Calculated properties

## orthorhombic CrSb2 (chromium diantimonide) (space group Pnnm)
HSE06+D3 results
remark: D3 may have made this false
E_f: -0.26 eV atom⁻¹

## RbPSe6 (space group Pca21)
vdW-DF2 results
V/N: 32.6 Å^3/atom
observed: volume = 28.92 Å³/atom (293 K, diffraction)

## CoFe2O4 (space group Imma)
B3LYP results
modulus of elasticity in shear (isotropic): 73.8 GPa
Young's modulus of a randomly oriented polycrystal: 195 GPa
Poisson coefficient ν in the isotropic approximation: 0.322
observed: CoFe2O4 (Fd-3m): Poisson's ratio = 0.307 (polycrystal, 95% dense, ultrasonic longitudinal and transverse speeds)

## t-zirconia, geometry: r2SCAN
G0W0 from r2SCAN results
theoretical band-gap energy: 6.06 eV
observed: band gap = 5.8 eV (tetragonal)

## trigonal (NH4)6Sb4(SO4)3F12 (space group P3)
GGA-PBEsol results
V/N: 10.5 Å^3/atom

## half-Heusler HfCoSb (space group F-43m)
r2SCAN+D3 results
V/N: 18.0 Å^3/atom

## tetragonal silver indium sulfide
r²SCAN results
lattice constant c: 11.339 Å
observed: a = 5.879, c = 11.204 Å (single crystal, powder X-ray diffraction)

## rutile zinc fluoride
revPBE+D3 results
remark: without LO-TO splitting
highest-frequency Γ mode without LO–TO splitting: 492 1/cm
observed: highest zone-centre phonon = 522 cm⁻¹ (polarized Raman scattering at room temperature)

## tetragonal strontium carbide
OFR2 results
lattice parameter along the a axis: 4.058 Å
lattice constant c: 6.756 Å
observed: a = 4.11, c = 6.68 Å (tetragonal)

## Rh (space group Fm-3m)
B3LYP results
V/N: 14.2 Å^3/atom
observed: volume = 13.75 Å³/atom (diffraction)

## monoclinic KSb (space group P21/c)
RPBE results
E_f: -0.45 eV atom⁻¹
observed: formation enthalpy = -83 kJ/mol (298 K, thermochemical tables)

## η-TiNi3
vdW-DF-cx results
lattice parameter along the a axis: 5.042 Å
lattice constant c: 8.232 Å
observed: a = 5.101, c = 8.307 Å (D0_24)

## tetragonal HoPO4 (holmium phosphate) (space group I41/amd)
r2SCAN+rVV10 results
V/N: 11.7 Å^3/atom
observed: volume = 11.86 Å³/atom (diffraction)

## AuCu3-type LuPd3
HSE results
V/N: 16.8 Å^3/atom
observed: volume = 16.35 Å³/atom (diffraction)

## B2 NiGa (space group Pm-3m)
PBE0 results
V/N: 12.0 Å^3/atom
observed: volume = 12.09 Å³/atom (diffraction)

## tetragonal Sc2Co (space group I4/mcm)
PBE0 results
net spin moment: 0.00 μB/atom

## hexagonal diiron phosphide
optB88-vdW results
modulus of elasticity in shear (isotropic): 86.0 GPa
Young's modulus of a randomly oriented polycrystal: 227 GPa
Poisson coefficient ν in the isotropic approximation: 0.321
C11: 321 GPa
C12: 139 GPa
C13: 173 GPa

## KClO4 (space group Pnma)
r2SCAN+D3 results
high-frequency dielectric constant ε_∞: 2.23

## B19 TiPd (space group Pmma)
optB86b-vdW results
E_f: -0.56 eV atom⁻¹

## NaSi3BO8 (space group P-1)
rVV10 results
lattice parameter along the a axis: 6.868 Å
lattice constant b: 7.231 Å
lattice constant c: 7.492 Å
angle between the b and c axes: 115.71 deg
lattice parameter β: 100.64 deg
interaxial angle gamma: 106.85 deg
observed: a = 7.839, b = 12.373, c = 6.807 Å (triclinic feldspar, B ordered in T1o, single crystal, 300 K, C-1 setting, single-crystal X-ray diffraction, on the paper's own axes)

## orthorhombic EuCdGeS4 (space group Ama2)
LAK results
m_spin(Eu): 6.88 μB

## α-BeH2 (space group Ibam)
PET-MAD (a learned potential that was trained on r2SCAN), at its own relaxed structure and not DFT's results
E_f: -0.09 eV atom⁻¹
observed: BeH2 (phase not stated): formation enthalpy = -4.6 kcal/mol, or -0.0665 eV/atom (298.15 K)

## LaIr2 (space group Fd-3m)
r²SCAN results
lattice parameter along the a axis: 7.699 Å
observed: a = 7.694 Å (single crystal, single-crystal X-ray diffraction)

## orthorhombic PbVO3Cl (space group Pnma)
r2SCAN+rVV10 results
lattice parameter along the a axis: 10.026 Å
lattice constant b: 5.247 Å
lattice constant c: 7.093 Å
observed: a = 10.058, b = 5.289, c = 7.187 Å (single crystal, 298 K, single-crystal X-ray diffraction, on the paper's own axes)